Calculated properties

In experiments on V2Cu2O7 (P-1), the bulk modulus is 67 GPa (give or take 8, at room temperature, by x-ray diffraction under pressure, on a single crystal). When gamma-V$_{2}$Cu$_{2}$O$_{7}$ is calculated with r2SCAN+U, the bulk modulus is 82 GPa.
We ran r²SCAN on YCo4B4 (P42/nmc) and found that its bulk modulus is 235 GPa.